{"compound": "orthorhombic BiAgCa2S4", "space_group": "Fmm2, no. 42", "method": "DFT-r2SCAN", "remark": "without LO-TO splitting", "highest-frequency Γ mode without LO–TO splitting [cm^-1]": 256}
{"compound": "rambergite (manganese sulfide)", "method": "DFT-r2SCAN", "remark": "without LO-TO splitting", "highest-frequency Γ mode without LO–TO splitting [cm^-1]": 304, "expt.": "MnS (rock salt, Fm-3m): highest zone-centre phonon = 185 cm⁻¹ (infrared reflectance)"}
{"compound": "trigonal lithium hexafluorosilicate", "space_group": "P321, no. 150", "method": "DFT-r2SCAN", "remark": "without LO-TO splitting", "highest-frequency Γ mode without LO–TO splitting [cm^-1]": 802}
{"compound": "tetragonal lithium oxide", "space_group": "P4_2/mnm, no. 136", "method": "DFT-r2SCAN", "remark": "without LO-TO splitting", "highest-frequency Γ mode without LO–TO splitting [cm^-1]": 713, "expt.": "Li2O (antifluorite, Fm-3m): highest zone-centre phonon = 520 cm⁻¹ (powder, Raman spectroscopy)"}
{"compound": "tetragonal InPd2Th2", "space_group": "P4/mbm, no. 127", "method": "DFT-r2SCAN", "remark": "without LO-TO splitting", "highest-frequency Γ mode without LO–TO splitting [cm^-1]": 157}
{"compound": "hexagonal beryllium selenide", "space_group": "P6_3/mmc, no. 194", "method": "DFT-r2SCAN", "remark": "has imaginary modes; without LO-TO splitting", "highest-frequency Γ mode without LO–TO splitting [cm^-1]": 514, "expt.": "BeSe (F-43m): highest zone-centre phonon = 501 cm⁻¹ (film, Raman scattering)"}
{"compound": "Sr2CoHfO6", "space_group": "P4/mmm", "method": "r²SCAN+U", "remark": "has imaginary modes; without LO-TO splitting", "highest-frequency Γ mode without LO–TO splitting [cm^-1]": 751}
{"compound": "K3SmAs2S8", "space_group": "C2/c", "method": "r²SCAN+rVV10", "remark": "without LO-TO splitting", "highest-frequency Γ mode without LO–TO splitting [cm^-1]": 456}
{"compound": "monoclinic manganese(III) fluoride", "space_group": "C2/c, no. 15", "method": "r²SCAN+U", "remark": "without LO-TO splitting", "highest-frequency Γ mode without LO–TO splitting [cm^-1]": 588}
{"compound": "PbSe2", "space_group": "C2/m", "method": "r²SCAN+rVV10", "remark": "has imaginary modes; without LO-TO splitting", "highest-frequency Γ mode without LO–TO splitting [cm^-1]": 272}
{"compound": "α-iron oxyhydroxide", "method": "r²SCAN+U", "remark": "without LO-TO splitting", "highest-frequency Γ mode without LO–TO splitting [cm^-1]": 3349, "expt.": "highest zone-centre phonon = 3130 cm⁻¹ (powder, infrared)"}
{"compound": "trigonal Au3Rb9O2", "space_group": "P-3m1, no. 164", "method": "DFT-r2SCAN", "remark": "has imaginary modes; without LO-TO splitting", "highest-frequency Γ mode without LO–TO splitting [cm^-1]": 283}
{"compound": "orthorhombic strontium molybdate", "space_group": "Cmcm, no. 63", "method": "DFT-r2SCAN", "remark": "without LO-TO splitting", "highest-frequency Γ mode without LO–TO splitting [cm^-1]": 924, "expt.": "SrMoO4 (I41/a): highest zone-centre phonon = 887 cm⁻¹ (powder, Raman)"}
{"compound": "LaPO4", "space_group": "Cmcm", "method": "DFT-r2SCAN", "remark": "without LO-TO splitting", "highest-frequency Γ mode without LO–TO splitting [cm^-1]": 1061, "expt.": "LaPO4 (P21/c): highest zone-centre phonon = 1092 cm⁻¹ (powder, 295 K, infrared absorption)"}
{"compound": "monoclinic IrPr2NaO6", "space_group": "P2_1/c, no. 14", "method": "DFT-r2SCAN", "remark": "without LO-TO splitting", "highest-frequency Γ mode without LO–TO splitting [cm^-1]": 682}
{"compound": "rhombohedral SnMgLa2O6", "space_group": "R-3, no. 148", "method": "DFT-r2SCAN", "remark": "has imaginary modes; without LO-TO splitting", "highest-frequency Γ mode without LO–TO splitting [cm^-1]": 683, "expt.": "SnMgLa2O6 (P21/c): highest zone-centre phonon = 668.6 cm⁻¹ (powder, Raman)"}